First-principles data

[DFT-r2SCAN] ZnCdHg4Se2Te4 (space group C2, no. 5): formation energy per atom = -0.29 eV/atom
[revTPSS] W2Re2S5Te3 (space group P3m1), +2% biaxial strain in the (0001) plane: density of states within about 0.4 eV of the Fermi energy = 0.411 states/eV per atom
[DFT-PBEsol] NbPtIn (space group P-62m), on the lattice of ZrPtIn: average nearest-neighbor distance = 2.775 Å, mean distance between the niobium site and the 11 closest atoms = 3.026 Å
[HSE03] cinnabar mercuric telluride, uniaxially strained by -1.2% along [0001]: theoretical direct gap E_g,dir = 1.248 eV, median energy of optical excitations = 3.232 eV [experiment: unstrained HgTe (F-43m): band gap 0 eV (a semimetal, at an unstated temperature)]
[DFT-PBEsol] Ti6IrBi (space group Pm-3, no. 200), at p = 1.5 GPa: cell volume per atom = 16.3 Å^3/atom
[DFT-HSE06] Pt3Tl2SeS (space group R3m, no. 160): theoretical energy band gap = 0.00 eV
[r2SCAN+rVV10] C5Cl3MnO5Sn (space group P21/c, no. 14): shortest Mn–neighbor distance in the first coordination shell = 1.819 Å, d_max from Mn to its first coordination shell = 1.855 Å
[SCAN] CdAl4P4S (space group R3m, no. 160): theoretical energy band gap = 2.07 eV
[DFT-r2SCAN] Bi3Se3O (space group P63/m) (remark: doubtful): density of states within about 0.4 eV of the Fermi energy = 0.290 states/eV per atom
[DFT-PBEsol] GdCoAl5 (space group P4/mmm, no. 123): cell volume per atom = 16.9 Å^3/atom
[DFT-r2SCAN] barium zinc oxide (space group P3121, no. 152), uniaxially strained by -1% along [0001]: average electron effective mass = 0.39 m_e
[rev-vdW-DF2] 3R-tantalum(IV) sulfide (space group R3m, no. 160), uniaxially strained by -1% along [1-100]: density of states within about 0.2 eV of the Fermi energy = 0.771 states/eV per atom, mean Fermi velocity ⟨v_F⟩ = 2.633 10⁵ m/s, strain energy E_s = 1.115 meV atom⁻¹, applied uniaxial stress (σ > 0 for tension) = -1.758 GPa